Calculated properties

formula  symmetry  system  measured  theory  remark  result
Ge$_{3}$C  R-3m  (0001) biaxial strain, ε$_{∥}$ = +2.4%, ε$_{⊥}$ = 0  -  DFT-PBEsol  without LO-TO splitting  top zone-centre optical mode 615 cm^-1
L12 PtFe$_{3}$  Pm-3m  -3% isotropic strain within the (111) plane  unstrained PtFe3 (Pm-3m): volume = 12.97 Å³/atom (diffraction)  DFT-r2SCAN  -  atomic volume 12.8 Å³ per atom
wurtzite CdS  -  +1% strain applied along the [0001] axis  unstrained CdS (P63mc): band gap = 2.42 eV (bulk)  AM05  -  theoretical lowest direct band-gap energy E$_{dir}$ 1.154 eV
PbGe$_{7}$  P-4m2  -  -  DFT-HSE06  -  average DOS within approximately ±0.2 eV of the Fermi level 0.013 states/eV per atom; Voigt–Reuss–Hill shear modulus 44.52 GPa; VRH-averaged elastic modulus E 107.8 GPa; elastic stiffness coefficient c$_{11}$ 128.3 GPa; elastic stiffness coefficient c$_{12}$ 18.76 GPa; elastic stiffness coefficient c$_{13}$ 39.61 GPa